Computed values

At the HSE06 hybrid DFT level, Mg₃AsBr₃ (Pm) shows a computed smallest direct gap of 2.422 eV.
According to HSE06 hybrid DFT, CsZn4BiAs2 (P4/mmm) (at 1.5 GPa) has a lowest optical phonon at the zone centre (negative if imaginary) of -37.94 cm⁻¹.
According to r2SCAN meta-GGA, BaSr₂TiSn₂O₉ (P3m1) (remark: doubtful: the cell and its end members may not have kept one structure) has an energy of mixing from Ba3TiSn2O9 and Sr3TiSn2O9 in the P-3m1 structure of 2.665 meV/atom.
At the r2SCAN meta-GGA level, TiIrAuCu (Pmmm) shows a density of states within about 0.2 eV of the Fermi level of 0.902 states/eV per atom, a mean Fermi velocity of 2.636 10⁵ m/s, a Drude plasma energy (mean over directions) of 3.947 eV and a resistivity times mean free path, ρλ (mean over directions) of 10.79 10⁻¹⁶ Ω m².
According to r2SCAN meta-GGA, HfAlC2 (P4/mmm) (-1.2% uniaxial strain along [001]) has a volume of 11 Å³/atom.
At the sX-LDA level, FeWF6 (Fm-3m) shows a largest spin moment on one atom of 4.572 μB.
According to HSE06 hybrid DFT, Ti₃PdAg₂ (P4/mmm) (remark: doubtful: it includes the strain energy of another functional's geometry) has an energy of formation of -0.2 eV/atom.
As measured, unstrained AuSn4 (Aea2) has a volume of 24.84 Å³/atom (diffraction). At the r²SCAN+SOC level, eta-AuSn4 (Ccce) (+0.8% biaxial strain in the (010) plane) shows a volume of 26 Å³/atom.
According to r2SCAN meta-GGA, HfZrNiS4 (Cm) (+2% biaxial strain in the (001) plane) has a volume of 20 Å³/atom.
At the HSE06 hybrid DFT level, CsAu2RhCl6 (R-3) (at 6 GPa) shows a computed smallest direct gap of 2.806 eV.
According to r2SCAN meta-GGA, Sc₂Cu₂Zn (Immm) has a density of states within about 0.2 eV of the Fermi level of 0.756 states/eV per atom, a Drude plasma energy (mean over directions) of 4.188 eV and a resistivity times mean free path, ρλ (mean over directions) of 11.44 10⁻¹⁶ Ω m².
According to HSE06 hybrid DFT, SnVGe2 (Pmc21) has a computed band gap of 0.0 eV.